DFT results

| Formula | Symmetry | System | Functional | Atomic volume [Å³/atom] | experiment |
|---|---|---|---|---|---|
| Fe6ZnGe | P4/mmm, No. 123 | - | PET-OMat-S (machine-learned potential) | 12.1 | - |
| Ti2AlC MAX phase | - | +4.5% biaxial strain in the (10-10) plane | HSE06 | 14.7 | - |
| Al2SbP | I-42d | - | r²SCAN | 25.8 | - |
| TaNb3As4Se4 | C2, No. 5 | at 2.5 GPa | PBEsol | 18.0 | - |
| TaNbN2 | Cm, No. 8 | at 3 GPa | MACE-MPA-0 (machine-learned potential) | 12.6 | - |
| Rb2RuI6 | Fm-3m | - | PBEsol | 37.3 | - |
| β-WB | Cmcm | +0.8% uniaxial strain along [010] | PBEsol | 10.3 | unstrained WB (I41/amd): volume = 10.27 Å³/atom (diffraction) |
| GeF4 | I-43m | at 3 GPa | LDA | 12.2 | GeF4 (I-43m) at ambient pressure: volume = 16.50 Å³/atom (diffraction) |
| Mg4Au3Ga | R-3m, No. 166 | - | PET-OMAD-S (machine-learned potential) | 17.5 | - |
| Ba2CoAgN | P4/mmm | - | MS0 | 23.7 | - |
| WAu5Pd2 | Fmmm, No. 69 | - | MACE-MPA-0 (machine-learned potential) | 17.2 | - |
| CoNiCu | I4mm | - | MACE-MPA-0 (machine-learned potential) | 11.3 | - |
| CdPb4S4Se | R3m, No. 160 | - | PBEsol | 25.0 | - |
| SnPtS4 | P3m1, No. 156 | -1% biaxial strain in the (0001) plane | rev-vdW-DF2 | 20.9 | - |
| wolframite-type indium vanadate | - | +0.8% biaxial strain in the (001) plane | PBEsol | 11.1 | unstrained InVO4 (Cmcm): volume = 13.53 Å³/atom (diffraction) |
| TiWO5 | Pmc21, No. 26 | - | PET-OMAD-S (machine-learned potential) | 15.9 | - |